Computed values

crystal	space group	case	method	remark	result	measured
orthorhombic BaF2	Pnma, No. 62	-	r²SCAN+rVV10	-	average volume per atom 18 Å3/atom	BaF2 (Fm-3m): volume = 19.86 Å³/atom (diffraction)
cubic CsNiBr3	Pm-3m, No. 221	-	r²SCAN+rVV10	-	ΔEf -1.2 eV per atom	-
cubic Fe3Co4Ge	Im-3m, No. 229	-	r2SCAN	-	ΔEf -0.2 eV per atom	-
tetragonal Na2SrAsH	P4/mbm, No. 127	-	an optimally tuned hybrid (PBE-based)	-	tuned short-range exact-exchange admixture 24.5 %; Wannier function spread (tuning orbital) 3.67 Å²	-
triclinic Be3B14	P1, No. 1	-	r²SCANh	-	ΔEf 0.0 eV per atom	-
cubic Tl2PtF6	Fm-3m, No. 225	-	r²SCAN with spin-orbit coupling	-	spin-orbit split-off energy ΔSO (r2SCAN) 0.636 eV; r²SCAN spin-splitting energy ΔE at the VBM 0.000 meV; Rashba parameter at the VBM (r2SCAN) 0.00 eV Å; r2SCAN spin splitting at the conduction band minimum 0.000 meV; Rashba parameter at the conduction band minimum (r2SCAN) 0.00 eV Å	-
NiPtO2(OH)2	Fdd2	-	r²SCAN+U	-	largest atomic magnetic moment 1.68 μ_B; saturation magnetisation μ_0M_s 0.00 T; energetic preference for ferromagnetism over the lowest-lying alternative ordering -9 meV per magnetic atom	-
trigonal ordered HfTe0.5S1.5	P-3m1, No. 164	-	rev-vdW-DF2	-	net spin moment 0.0 μB/atom	-
CdSi4P4Cl2	P-3m1	-	r²SCAN+rVV10	-	shear elastic modulus 23.7 GPa; modulus of elasticity 58.4 GPa	-
LaMnSbO	P4/nmm	-	r²SCAN+rVV10	-	net spin moment 0.0 μB/atom	-
triclinic Li3MgTaO5	P-1, No. 2	start: r²SCAN	G₀W₀@r²SCAN	-	lowest direct r2SCAN+G0W0 bandgap 7.38 eV; energy of the minimum direct gap above Eg in r²SCAN-based G₀W₀ 0.15 eV	-
LaMn3Cr4O12	P1	-	r²SCAN+U	the magnetic order is undecided	net spin moment 0.0 μB/atom	-
monoclinic FePO4	Pc, No. 7	-	r²SCAN+U	-	largest atomic magnetic moment 3.85 μ_B; saturation magnetisation μ_0M_s 0.00 T; energetic preference for ferromagnetism over the lowest-lying alternative ordering -14 meV per magnetic atom	FePO4 (Pnma): ordered moment = 4.15 μB (for Fe, at 2 K, by neutron diffraction, on a powder)
triclinic Cs2Sn5Xe3S10	P-1, No. 2	-	r2SCAN	-	ΔEf -0.6 eV per atom	-
rhombohedral Cs5CuAs2	R-3m, No. 166	-	r²SCAN+rVV10	-	E_hull (compound itself excluded from the hull) -18 meV atom⁻¹	-
orthorhombic ordered K0.5Na0.5CrTe2	Imma, No. 74	-	r2SCAN	-	calculated minimum direct energy gap 0.54 eV	-
KAg(CO3)F	Pmc21	-	PBEsol	-	ρ_calc 3.68 g/cc; DOS at EF 0.21 per eV per atom	-
trigonal SrMn2Sb2	P-3m1, No. 164	-	r2SCAN	-	net spin moment 0.0 μB/atom	-
tetragonal Mn2N	P4/nmm, No. 129	-	r2SCAN	-	ΔEf -0.5 eV per atom	-
rhombohedral Mg2NBr	R-3m, No. 166	-	HSE06	-	calculated E_gap 3.3 eV	-
L21 Cu2TiIn	-	element: H	r2SCAN	-	avg. E_bind of H inserted into the host -0.21 eV	-
BaAu2SnS4	C2221	-	HSEsol	-	calculated E_gap 1.5 eV	-
rhombohedral Ni2Mn5O12	R-3, No. 148	-	PBE	-	ΔEf -1.5 eV per atom	-
tetragonal NiCr2S4	I4_1/amd, No. 141	-	r²SCAN+rVV10	-	largest atomic magnetic moment 2.66 μ_B; saturation magnetisation μ_0M_s 0.40 T; magnitude of the spin polarisation of the Fermi-level density of states 93 %	NiCr2S4 (monoclinic, C2/m): ordered moment = 2 μB (for Cr, neutron diffraction)